Computed values

triclinic K2Mn(SO4)2·2H2O (P-1, triclinic) by r2SCAN meta-GGA (remark: in its own antiferromagnetic order) -> magnetic moment per atom 0.00 μB per atom
tetragonal La3Si2 (P4/mbm, tetragonal) by r²SCAN0 -> magnetic moment per atom 0.19 μB per atom
GdFeO3-type YTiO3 by revTPSS -> magnetic moment per atom 0.20 μB per atom [experiment: saturation moment per atom 0.166 μB (single crystal)]
B2 TiCo (Pm-3m) by r²SCAN+D3 -> magnetic moment per atom 0.45 μB per atom